First-principles data

- NbCuO3 (#12): HSE static k value 17.2
- rhombohedral perovskite AlBiO3: r2SCAN+rVV10 incompressibility 144 GPa
- GaCd2AgO4 (#121): HSE net magnetization 0.00 μB/atom
- Lu6Ge4O17 (#13): HSE calculated smallest valence-to-conduction band separation at the same k-point 5.38 eV, calculated SOC-corrected band gap 5.36 eV, density 7.24 g cm⁻³, E_compound − E_competing phases -8 meV/atom
- RhCaSr2 (#63): LDA density 4.19 g cm⁻³, E_compound − E_competing phases 22 meV/atom, N(E_F) 0.68 per eV per atom
- Hg7Au3 (#229): r²SCAN net magnetization 0.00 μB/atom
- (10-2)-oriented monocalcium aluminate surface (#14): r²SCAN specific surface energy 1.47 J/m2
- MoFeSr3O7 (#107): r2SCAN+U atomic volume 13.5 Å3/atom
- Y2IrGa (P21/m): r2SCAN with the coupling to phonons linear specific heat coefficient at the r2SCAN level 13.55 mJ/(mol K²)
- Mg2HgTe3 (Cmc21): r²SCAN atomic volume 34.4 Å3/atom
- SmCOB (#8): r2SCAN+rVV10 density 3.73 g cm⁻³, E_compound − E_competing phases 3 meV/atom
- NbTiYO6 (#14): r²SCAN formation energy -3.41 eV atom⁻¹
- SnAlNaS4 (#82): HSE calculated energy band gap 3.88 eV
- Sr3GeO5 (#108): r2SCAN+rVV10 interband spacing to the next-higher band at the electron band edge 1.69 eV, smallest separation ΔE_min to the next band for near-edge hole states 0.00 eV, m_h* along the lightest direction 1.37 mₑ, largest principal effective mass of holes 35.58 mₑ, abs(E_v↑ − E_v↓) 0.00 eV, energy separation between the highest and second-highest valence bands at the VBM k-point 0.00 eV
- (011)-oriented Th5As4Se surface (#71): r²SCAN work function φ 3.24 eV
- (010)-oriented InHgBa surface (#44): r²SCAN specific surface energy 0.65 J/m2
- 2H-tungsten ditelluride: HSE calculated smallest valence-to-conduction band separation at the same k-point 1.40 eV, calculated SOC-corrected band gap 0.90 eV [experimental value: WTe2 (1T' monolayer, Pmn21): band gap 0.06 eV (monolayer, film, doped, ARPES)]
- Cd2Co3O8 (C2/m): r²SCAN incompressibility 168 GPa
- Bi2SrTe4 (#166): HSE calculated energy band gap 1.00 eV
- TiTa3B4 (Cm), (110) surface: r²SCAN specific surface energy 3.40 J/m2
- K2Ga3 (I4/mmm), (102) surface: r²SCAN (remark: perhaps lowered by a distortion) specific surface energy 0.41 J/m2
- (110)-oriented Mn3Mo3B8 surface (#25): r²SCAN work function φ 4.73 eV
- Zr4AlN2 (Cmcm), (023) surface: r²SCAN work function φ 3.40 eV
- Ga5Cu2La (#71): r²SCAN atomic volume 17.5 Å3/atom